First-principles data

Calculations on tetragonal CdHgBr2I2 (No. 115) (ε_biax = -1.5% in the (001) plane) with HSE06@PBE yield a calculated minimum direct band gap of 2.125 eV.

Calculations on Ruddlesden-Popper Sr2ZrO4 (No. 139) (-2.4% [001] uniaxial strain) with GLLB-SC yield a calculated minimum direct band gap of 6.068 eV.

With B3LYP, we obtain for trigonal Y2CdSe4 (No. 156) a calculated minimum direct band gap of 1.647 eV.

Calculations on a freestanding sheet of CuTe2Cl with HSE06 yield a calculated minimum direct band gap of 2.122 eV.

Calculations on triclinic Si3CO8 (No. 1) with PBE0@PBE yield a calculated minimum direct band gap of 8.617 eV.

With LDA, we obtain for orthorhombic Si3GeO8 (No. 47) (+0.5% [100] uniaxial strain) a calculated minimum direct band gap of 3.767 eV.

Calculations on hexagonal WMoTe4 (No. 187) (ε_biax = -2.4% in the (0001) plane) with GLLB-SC yield a calculated minimum direct band gap of 1.404 eV.

Calculations on orthorhombic Sn3SiO8 (No. 71) (+2.25% biaxial strain in (001), no Poisson relaxation) with PBEsol yield a calculated minimum direct band gap of 0.891 eV.

Calculations on trigonal Al4PAs2Sb (No. 156) with HSE06 yield a calculated minimum direct band gap of 1.151 eV.

With TASK, we obtain for trigonal Zn6S5Se (No. 156) a calculated minimum direct band gap of 3.300 eV.

Calculations on wurtzite lithium chloride (+4.5% shear, axes [0001] and [11-20]) with GW (G0W0@PBE) yield a calculated minimum direct band gap of 8.867 eV. When unstrained LiCl (Fm-3m) is measured, the band gap is 9.4 eV.

With LDA, we obtain for α-GeSe (Pnma) a calculated minimum direct band gap of 0.637 eV. Experimentally, it has a smallest direct gap of 1.15 eV (single crystal, room-temperature absorption).